Simulation summary

[DFT (r2SCAN)] CuAl2-type Ta₂Ni (No. 140): incompressibility = 232 GPa
[hybrid DFT (HSE06)] LiBeSb (No. 216): calculated minimum vertical gap between the valence and conduction bands = 2.61 eV, calculated density = 4.56 g cm⁻³, energy relative to competing phases = -32 meV/atom
[DFT (r2SCAN)] NaRu₂As₂ (No. 139), non-spin-polarized: cell volume per atom = 17.9 A^3/atom
[DFT (r2SCAN)] L12 Fe3Al (Pm-3m): total magnetic moment per atom = 1.80 μ_B/atom [experiment: Fe3Al (Fm-3m): saturation moment per atom = 1.3 μB]
[DFT (r2SCAN)] KBe4SbO7 (P63mc): total magnetic moment per atom = 0.00 μ_B/atom
[r2SCAN+U+rVV10] NiSi(OH)₆ (No. 146): calculated electronic band gap = 4.63 eV
[r2SCAN+rVV10] Zr₂IBr₃ (No. 31): cell volume per atom = 27.5 A^3/atom
[DFT (r2SCAN)] LiScTl (No. 194): cell volume per atom = 20.6 A^3/atom
[DFT (r2SCAN)] RbC₂O₄F (No. 26): total magnetic moment per atom = 0.00 μ_B/atom
[r2SCAN+U] MnSO₃F₂ (No. 2): calculated electronic band gap = 4.20 eV
[DFT (r2SCAN)] CuV₂O₄ (No. 227): calculated density = 5.28 g cm⁻³, energy relative to competing phases = 101 meV/atom, cohesive energy (E_coh) = 5.68 eV atom⁻¹, total density of states (TDOS) at E_F = 0.58 per eV per atom
[r2SCAN+rVV10] Tl₂CdTe₂ (No. 166): total magnetic moment per atom = 0.00 μ_B/atom
[DFT (r2SCAN)] Ti₈Ni₈In₃ (No. 83): total magnetic moment per atom = 0.00 μ_B/atom
[r2SCAN+rVV10] KYO2 (R-3m): calculated minimum vertical gap between the valence and conduction bands = 4.74 eV
[PBE0] sodium azide (NaN₃) (No. 152): calculated minimum vertical gap between the valence and conduction bands = 6.78 eV, calculated density = 1.94 g cm⁻³ [experiment: NaN3 (hexagonal, R-3m): density = 1.846 g/cm³ (293 K)]
[HSEsol] CsAu₅S₄ (No. 10): total magnetic moment per atom = 0.00 μ_B/atom
[r2SCAN, Reuss's bound at 300 K] BeGeN₂ (No. 33): bulk modulus (Reuss bound) at 300 K calculated with r²SCAN = 200.6 GPa
[DFT (r2SCAN)] CaCu₃Rh₄O₁₂ (No. 204): maximum atomic magnetic moment μ_max = 0.16 Bohr magnetons, magnetisation μ_0M = 0.06 T, abs(P(E_F)) = 98 %, energy advantage of parallel spin alignment over the best alternative arrangement = 5 meV per magnetic atom
[r2SCAN+rVV10] 1T-silicon ditelluride (No. 164): total magnetic moment per atom = 0.00 μ_B/atom
[DFT (r2SCAN)] MoBe₄C₃ (No. 194): elastic shear modulus = 248 GPa, Young's modulus of elasticity = 560 GPa
[r2SCAN+U] dicalcium ferrite (Ca₂Fe₂O₅) (No. 15): enthalpy of formation = -2.40 eV atom⁻¹ [experiment: Ca2Fe2O5 (Pnma): formation enthalpy = -2140 kJ/mol (298 K, thermochemical tables)]
[r2SCAN+U+rVV10] K₃CrI₃Cl₂ (No. 15): cell volume per atom = 33.9 A^3/atom
[DFT (PBE)] Heusler ScPd₂In (No. 225): calculated density = 8.66 g cm⁻³, energy relative to competing phases = -87 meV/atom, cohesive energy (E_coh) = 4.29 eV atom⁻¹, total density of states (TDOS) at E_F = 0.52 per eV per atom
[r2SCAN+U] Mn₂V₅O₈ (No. 12): maximum atomic magnetic moment μ_max = 3.88 Bohr magnetons, magnetisation μ_0M = 0.21 T, energy advantage of parallel spin alignment over the best alternative arrangement = -199 meV per magnetic atom